As3LaMg2Zn (space group P63/mmc); HSE06; ΔEf: -0.97 eV/atom
Co3Ni (space group P63/mmc), at 8 GPa; vdW-DF-cx (remark: doubtful: it includes the strain energy of another functional's geometry); H − H(P-6m2): -19.86 meV/atom
Rh2Ir3Pt3 (space group C222); LDA; electronic DOS in a window of about ±0.2 eV centered on the Fermi energy: 1.282 states/eV per atom
Ba2I6Sr (space group P-62m); LAK; calculated lowest direct bandgap: 3.354 eV
delta-AuSn (space group P63/mmc), -1.5% uniaxial strain along [0001]; LAK; calculated E_gap: 0.00 eV [experiment: unstrained AuSn (B8_1, P63/mmc): band gap 0 eV (a metal, no gap)]
PbAg2IrF8 (space group P2/m); LDA (remark: doubtful: it includes the strain energy of another functional's geometry); ΔEf: -1.81 eV/atom
AuBa2KSb2 (space group P-6m2); SevenNet-l3i5 (machine-learned potential); average volume per atom: 37.0 Å3/atom
Co4GeSc5 (space group P4/mmm); r²SCAN (remark: without LO-TO splitting); highest phonon wavenumber at q = 0 (without LO–TO splitting): 299 cm⁻¹
Ba2O6SnTi (space group P4/mmm), +1.5% uniaxial strain along [001]; PBEsol; average volume per atom: 13.4 Å3/atom
C14H12N2S4 (space group P-1); r²SCAN; calculated lowest direct bandgap: 0.882 eV
SSnTe (space group P3m1); r2SCAN+D3(BJ); calculated E_gap: 0.00 eV
Mo3RuCN (space group Imm2), +1% uniaxial strain along [100], other dimensions held; r²SCAN (remark: doubtful: the average over energy may be far from the value at the Fermi level itself, and can even change the other way); electronic DOS in a window of about ±0.2 eV centered on the Fermi energy: 0.655 states/eV per atom
S6SnW2 (space group P3m1), -3% biaxial strain in the (0001) plane, other dimensions held; r2SCAN+D3(BJ); strain-induced change in total energy: 33.33 meV/atom; avg. in-plane stress (+ = tension): -9.583 GPa
C18H16O2 (space group P21/c); rVV10 (remark: doubtful: the cell isn't fully relaxed); calculated E_gap: 2.68 eV
Cu4Ru3Ta3 (space group P3m1); LDA (remark: doubtful: it includes the strain energy of another functional's geometry); ΔEf: 0.28 eV/atom
S2Ta (space group R3m), at 6 GPa; r2SCAN+D3(BJ); electronic DOS in a window of about ±0.2 eV centered on the Fermi energy: 0.711 states/eV per atom; mean Fermi speed: 2.957 10⁵ m/s; GH: 51.88 GPa; E_Hill: 131.7 GPa; C11: 250.7 GPa; C12: 87.03 GPa
PbSrSc4O8 (space group P-31m); LAK; calculated lowest direct bandgap: 3.511 eV
Zr2N2O (space group I4/mmm), +1% biaxial strain in the (100) plane; PBEsol (remark: without LO-TO splitting); highest phonon wavenumber at q = 0 (without LO–TO splitting): 737 cm⁻¹
InBN2 (space group P3m1), on the lattice of GaBN2; evGW0@r2SCAN; calculated E_gap: 2.90 eV
AgAl4IrPt2 (space group Pmmm); r²SCAN; average volume per atom: 14.5 Å3/atom
Cd2HgMgTe4 (space group R3m); r²SCAN; ΔEf: -0.59 eV/atom
WCrNi6 (space group Pmm2), +2% uniaxial strain along [010]; PBEsol; lattice parameter a: 4.091 Å; length of lattice vector b: 5.046 Å; cell length c: 4.319 Å; D_calc: 10.95 g/cm3; average nearest-neighbor distance ⟨dNN⟩: 2.470 Å; d_min(Cr–first shell): 2.466 Å
Cr6SiSn (space group R-3); PBEsol; electronic DOS in a window of about ±0.4 eV centered on the Fermi energy: 0.810 states/eV per atom
Al2Co4GaMn (space group Pmmm); PBEsol; longitudinal wave velocity of the polycrystalline aggregate: 6.636 km/s; aggregate shear-wave velocity VS: 3.675 km/s; Debye temperature ΘD from the average sound velocity: 543.7 K
AsSeU (space group P4/nmm); r²SCAN; magnetic moment: 0.88 μB per atom [experiment: saturation moment per atom 0.43 μB (4.2 K, spontaneous moment from easy-axis magnetisation)]
Mg4Se5Y (space group I4/mmm); BLYP (remark: doubtful: it includes the strain energy of another functional's geometry); ΔEf: -1.42 eV/atom
Al4BaCaSe4Te4 (space group C222); PET-OMAD-S (machine-learned potential); average volume per atom: 29.6 Å3/atom
Li3NbS2Se2 (space group Cc); MACE-MPA-0+D3(BJ) (machine-learned potential) (remark: doubtful: a label or description may not fit the structure that was computed); total-energy difference E − E(ordered Cmm2): 1.237 meV/atom
O5Sr2Ti2 (space group Pmmm), on the lattice of Ba2Ti2O5; PBEsol (remark: doubtful); magnetic moment: 0.05 μB per atom
S4Se6Sn4V (space group P3m1); rev-vdW-DF2; ΔEf: -0.43 eV/atom
ScTe3 (space group Cmcm); r2SCAN+D3(BJ); electronic DOS in a window of about ±0.2 eV centered on the Fermi energy: 0.218 states/eV per atom
Pd2Al (space group P63/mmc); vdW-DF-cx; electronic DOS in a window of about ±0.2 eV centered on the Fermi energy: 0.284 states/eV per atom